formula; space group; case; method; remark; result; lab value
Pb₃Ge₂Te₅; R3̄m; ε_biax = +2% in the (101̄0) plane; GGA-PBEsol; -; out-of-plane strain normal to (101̄0) -1.634 %; -
Mn2Fe2PdNi3; P4mm; -; GGA-PBEsol; -; enthalpy of formation 0.03 eV atom⁻¹; -
MnNiP; P6̄2m; -; GGA-PBEsol; -; "mean density of states in a window of roughly ±0.2 eV centred on EF 0.614 states/eV per atom; spin polarization near the Fermi level -65.69 %; maximum site-projected spin moment 2.255 μ_B"; -
nickel; Fm3̄m; initial structure: fcc; RPBE; -; magnetic moment 0.66 μB per atom; saturation moment per atom 0.6 μB (fcc)
zirconium diselenide; Fm3̄m; -; DFT-LDA; doubtful: it includes the strain energy of another functional's geometry; ΔE relative to P42/nmc 58.66 meV per atom; -
zinc silicon nitride; P3m1; +3.6% biaxial strain in (0001), no Poisson relaxation; PET-OMAD-S (machine-learned potential); -; minimum optical phonon frequency ω_min at the Γ point (imaginary modes negative) 166.6 cm^-1; -
Li2RhGaO4; P-3m1; -; MACE-MPA-0 (machine-learned potential); -; enthalpy of formation -1.55 eV atom⁻¹; -
Nb₂W₂Mo; C2/m; ε_biax = -1% in the (001) plane; DFT-LDA; -; "mean density of states in a window of roughly ±0.2 eV centred on EF 0.512 states/eV per atom; E_strain 3.784 meV per atom; direction-averaged in-plane stress σip (positive for tension) -3.441 GPa"; -
orthorhombic tridymite (silica); C222₁; -; GGA-PBE; -; cell volume per atom 15.8 Å³/atom; volume 15.08 Å³/atom (diffraction)
Ba3Sc2O5F2; I4/mmm; -; GGA-PBEsol; -; computed bandgap 3.98 eV; -
Si2N2O; Cmc21; -2.4% biaxial strain in the (001) plane; GGA-PBEsol; -; computed bandgap 5.30 eV; -
RuCo5Ni; Cm; +2.4% uniaxial strain along [010]; GGA-PBE; -; "lattice parameter a 8.373 angstrom; cell length b 2.589 angstrom; lattice parameter c 7.433 angstrom; volumetric mass density 9.397 g/cm³; nearest-neighbor distance averaged over all atoms 2.486 angstrom; minimum first-shell distance around Ni 2.478 angstrom"; -
MgFe₃Se₄; P4̄m2; ISPIN = 1; rev-vdW-DF2; -; "mean density of states in a window of roughly ±0.4 eV centred on EF 1.060 states/eV per atom; relative energy vs. the run started from ferromagnetic order 172.6 meV per Fe atom"; -
BaSrHfTiO6; P42/mmc; -; GGA-PBE; -; cell volume per atom 13.6 Å³/atom; -
WSi₃O₈; C2; ε = +2% along [001], all other strain components zero; GGA-PBEsol; -; "nearest-neighbor distance averaged over all atoms 1.645 angstrom; minimum first-shell distance around W 1.873 angstrom; distance from W to its farthest first-shell neighbor 1.875 angstrom"; -
C11b niobium disilicide; -; -; SevenNet-l3i5 (machine-learned potential); -; minimum optical phonon frequency ω_min at the Γ point (imaginary modes negative) 297.1 cm^-1; -